Calculated properties

compound	space group	functional	remark	result	experiment
NbSeTe	P6_3mc	LDA	doubtful	density of states within about 0.4 eV of the Fermi level 0.770 states/eV per atom	-
rock-salt ScN	Fm-3m	PET-OMat-S+D3(BJ) (machine-learned potential)	-	shear modulus (Hill average) 161.9 GPa; Young's modulus (Hill average) 383.7 GPa; energy relative to the P63/mmc structure -160.7 meV/atom; Poisson's ratio (Hill average) 0.185; longitudinal speed of sound in a polycrystal 9.799 km/s; transverse speed of sound in a polycrystal 6.092 km/s	-
B3 TiC	-	PET-OMAD-S (machine-learned potential)	-	shear modulus (Hill average) 50.22 GPa; Young's modulus (Hill average) 136.7 GPa; elastic constant C11 208.4 GPa; elastic constant C12 140.9 GPa; elastic constant C44 65.57 GPa; Poisson's ratio (Hill average) 0.361	TiC (Fm-3m): shear modulus = 182 GPa (isotropic average of measured elastic constants); TiC (cubic, Fm-3m): Young's modulus = 448 GPa; TiC (face centered cubic, Fm-3m): Poisson's ratio = 0.19
CaGe2SiS5	Cm	PBE	-	formation energy -0.6 eV per atom	-
Ru2Ge3	I4/mmm	r2SCAN	doubtful: it includes the strain energy of another functional's geometry	formation energy 0.0 eV per atom	-
rutile WO2	P4_2/mnm	r2SCAN	-	density of states within about 0.2 eV of the Fermi level 0.270 states/eV per atom; shear modulus (Hill average) 164.1 GPa; Young's modulus (Hill average) 419.9 GPa; elastic constant C11 469.3 GPa; elastic constant C12 350.2 GPa; elastic constant C13 168.2 GPa	-
T′-La2PdO4	I4/mmm	vdW-DF-cx	doubtful	density of states within about 0.4 eV of the Fermi level 0.205 states/eV per atom	-
RuIr	C2/m	PBEsol	-	mean distance from the Ir site to its 12 nearest neighbours 2.689 Å	-